formula; symmetry; case; theory; remark; result; experimental value
LuBa2O3Cl; P4/nmm, no. 129; -; DFT-LDA; doubtful: it includes the strain energy of another functional's geometry; formation energy per atom -3.33 eV/atom; -
ZnBaOPo; P63mc, no. 186; -; DFT (PBEsol); -; formation energy per atom -1.53 eV/atom; -
Mg2GaSi; Amm2; -0.75% uniaxial strain along [100]; r2SCAN meta-GGA; -; "distance from Ga to its farthest first-shell neighbor 2.921 angstrom; average lateral strain 0.136 %"; -
AlGaN2; Cm, no. 8; -; DFT (PBEsol); -; calculated Eg 2.89 eV; -
Cd2Zn2SeTe3; C2, no. 5; -; MACE-MPA-0 (machine-learned potential); -; "shear modulus (VRH average) 16.87 GPa; Young's modulus (Voigt–Reuss–Hill average) 44.61 GPa; Poisson's ratio (Voigt–Reuss–Hill average) 0.323; longitudinal sound velocity vl (polycrystalline) 3.449 km/s; polycrystalline transverse sound velocity 1.765 km/s; ΘD (elastic) 186.7 K"; -
Sn3Ge3S4Te2; Cm, no. 8; -; HSE06 hybrid DFT; -; calculated Eg 0.28 eV; -
InB3P2Sb2; P3m1, no. 156; -; DFT (PBEsol); -; compression modulus 96 GPa; -
Mo2C; R-3m, no. 166; -; DFT (PBEsol); -; resistivity ρ at 300 K 12.5 micro-ohm cm; Mo2C (phase not stated): resistivity 57 μΩ cm
Al4CuIr2Ag; P4mm, no. 99; -; DFT-LDA; -; calculated Eg 0.00 eV; -
PtIr2Ti3; P4/mmm, no. 123; biaxially strained by +1.2% in the (001) plane; DFT-LDA; -; atomic volume 14.6 Å³/atom; -
Sc2Sr3O5Te; P4/mmm, no. 123; -; r2SCAN meta-GGA; -; formation energy per atom -3.25 eV/atom; -
Sc5Co4Pt; P4/mmm; -; r2SCAN meta-GGA; -; lowest ω_opt(Γ) (< 0 if imaginary) 58.61 1/cm; -
AgCuMo5Ti; Pmm2, no. 25; -; DFT (PBEsol); doubtful; resistivity ρ at 300 K 123.0 micro-ohm cm; -
zinc blende SiGe; -; +2.25% strain applied along the [110] axis; HSE06 hybrid DFT; -; "mass density 3.858 g cm⁻³; mean nearest-neighbour distance 2.405 angstrom; shortest Ge–X distance (X in the first shell) 2.405 angstrom; distance from Ge to its farthest first-shell neighbor 2.425 angstrom; average lateral strain -0.427 %"; -
n = 2 Ruddlesden–Popper Ti2Sr3O7; -; strained +0.75% in shear between [100] and [001]; optB88-vdW; -; calculated minimum direct band gap 2.223 eV; -
Al3CuPt2Y3; P-62m, no. 189; -; DFT (PBEsol); -; "lowest ω_opt(Γ) (< 0 if imaginary) 87.11 1/cm; basal-plane resistivity due to electron-phonon scattering at 300 K 43.32 micro-ohm cm; c-axis electron-phonon resistivity at 300 K 15.82 micro-ohm cm; e-ph coupling constant 0.408; electron MFP at 300 K 5.644 nm"; -
TiGeSi2O8; Immm, no. 71; biaxially strained by -0.8% in the (001) plane; r2SCAN meta-GGA; -; calculated minimum direct band gap 2.161 eV; -
ScLuS2BrCl; Pmm2, no. 25; -; rVV10; -; atomic volume 25.6 Å³/atom; -
ZrSc2Ba3S7O2; C2/m, no. 12; -; MACE-MPA-0 (machine-learned potential); -; ΘD (elastic) 292.5 K; -
TiSe2; P42/mnm, no. 136; -; GFN1-xTB (tight binding); doubtful: it relaxed to a cell whose proportions differ from the given one's by over 8%; atomic volume 21.1 Å³/atom; TiSe2 (P-3m1): volume 21.60 Å³/atom (diffraction)
Zr3W; Immm; on the lattice of Ta3W; r2SCAN meta-GGA; -; "DOS within ~0.2 eV of EF 1.144 states/eV per atom; mean magnitude of the group velocity on the Fermi surface 4.287 10⁵ m/s; unscreened plasma energy averaged over polarisation directions 6.795 eV; product of resistivity and electron mean free path, averaged over directions 5.827 10⁻¹⁶ Ω m²"; -
FeSi2; Fm-3m; -; r2SCAN+rVV10; -; calculated Eg 0.00 eV; FeSi2 (Cmce): band gap 0.87 eV (direct, optical absorption)
AlAgSe2O8; C2/m, no. 12; -; r2SCAN meta-GGA; -; atomic volume 13.0 Å³/atom; -
ScAg2BO4; I-4, no. 82; strained +1.2% in shear between [100] and [001]; mTASK; -; calculated minimum direct band gap 2.421 eV; -
AlScN2; P-4m2, no. 115; at 6 gigapascals; r2SCANh; -; atomic volume 12.0 Å³/atom; -
Si2Sb2Te3Se3; P1, no. 1; -; DFT-LDA; -; atomic volume 28.1 Å³/atom; -
Ru4Ti; I4/m, no. 87; -; DFT-LDA; doubtful: it includes the strain energy of another functional's geometry; formation energy per atom -0.10 eV/atom; -
AcLuO2Se; C2/m; -; MACE-MPA-0+D3(BJ) (machine-learned potential); -; compression modulus 93 GPa; -
V2Ba2O7; C2/m, no. 12; -; DFT (PBEsol); -; atomic volume 18.1 Å³/atom; -
M'-TaLuO4; P2/c, no. 13; biaxially strained by -2.4% in the (100) plane; PET-OMat-S (machine-learned potential); -; "strain energy 7.102 meV/atom; average in-plane normal stress (+ tensile, − compressive) -3.680 GPa"; -
In3BN3P; P3m1, no. 156; biaxially strained by +2% in the (11-20) plane; MACE-MPA-0 (machine-learned potential); -; lowest ω_opt(Γ) (< 0 if imaginary) 49.07 1/cm; -
B2 TiAl; Pm-3m; -; HSE06 hybrid DFT; without LO-TO splitting; highest-frequency Γ mode without LO–TO splitting 328 1/cm; -